Calculated properties

Task: estimate the LDA result for rhombohedral Ba1 Cd1 Cl2 F2 (space group R-3m, no. 166).
Answer: theoretical VBM–CBM gap 3.1 eV

Q: What does PBE give for monoclinic ordered Sc0.25In0.75N (space group Cm, no. 8) (remark: doubtful)?
A: The orientationally averaged effective hole mass (harmonic average) is 0.343 mₑ.

Q: What does PBEsol give for tetragonal O4 Sn1 Zn3 (space group P4/mmm, no. 123)?
A: The lowest zone-center optical phonon frequency (negative if imaginary) is -284.4 cm⁻¹.

Task: estimate the PBE+D4 result for monoclinic Al2 Ga1 N3 (space group Cm, no. 8).
Answer: theoretical E_g (direct) 3.233 eV
When Al2 Ga1 N3 (alloy, P63mc) is measured, the band gap is 4.87 eV (film, optical transmittance and reflectance).

Q: What does PBEsol give for monoclinic Ge2 Hf1 O8 Zr1 (space group Cm, no. 8)?
A: The lowest zone-center optical phonon frequency (negative if imaginary) is 101.5 cm⁻¹, the average high-frequency dielectric constant is 4.111 and the zero-frequency electronic refractive index (directional average) is 2.027.

Q: What does PBE+D3 give for monoclinic C1 Ge3 Pb2 Si2 (space group Pm, no. 6) (with the lattice vectors of Sn2Si2CGe3)?
A: The electronic DOS in a window of about ±0.2 eV centered on the Fermi energy is 0.100 states/eV per atom.

Q: What does PBE give for orthorhombic Si1 Ti1 (space group Cmmm, no. 65) (-4.5% equibiaxial strain in (001))?
A: The cell volume per atom is 14 Å³ per atom.

Q: What does PBE give for rhombohedral Ga1 In1 O3 (space group R-3, no. 148) (-1% equibiaxial strain in (0001))?
A: The strain component in the direction normal to (0001) is 0.833 %.

Q: What does SevenNet-l3i5+D3(BJ) (machine-learned potential) give for trigonal Ga1 In3 Se2 Te2 (space group P3m1, no. 156)?
A: The bulk modulus B is 23 GPa.

Task: estimate the PBEsol result for orthorhombic Ca2 O6 Sn1 Ti1 (space group Pmm2, no. 25).
Answer: cell volume per atom 13 Å³ per atom

Task: estimate the LDA result for tetragonal Co2 Rh1 Ta1 (space group P4/mmm, no. 123) (remark: without LO-TO splitting).
Answer: highest-frequency Γ mode without LO–TO splitting 264 cm⁻¹

Q: What does PBE give for HgGa2S4 (space group I-4) (on the lattice of HgGa2Se4) (remark: doubtful)?
A: The ε_s is 15.

Q: What does PBEsol give for monoclinic Ge3 Ni4 Pt4 Si5 (space group Pm, no. 6) (ε_[010] = +3.6%, uniaxial)?
A: The unit-cell edge length a is 5.336 Å, the lattice constant b is 3.626 Å, the unit-cell edge length c is 11.56 Å, the density is 10.20 g/cm^3, the average nearest-neighbor distance ⟨d_NN⟩ is 2.358 Å and the shortest center-to-vertex distance in the Ni coordination polyhedron is 2.294 Å.

Q: What does PBE+D3(BJ) give for theta-CuGa2 (space group P4/mmm) (remark: without LO-TO splitting)?
A: The highest-frequency Γ mode without LO–TO splitting is 248 cm⁻¹.

Task: estimate the PBE result for CuCrO2 (space group R-3m) (remark: not the ground state).
Answer: cell volume per atom 11 Å³ per atom
When it is measured, the volume is 10.91 Å³/atom (diffraction).

Q: What does PET-MAD-S 1.6 (machine-learned potential) give for monoclinic ordered YCl1.5Br1.5 (space group Pm, no. 6)?
A: The formation enthalpy is -2.4 eV per atom.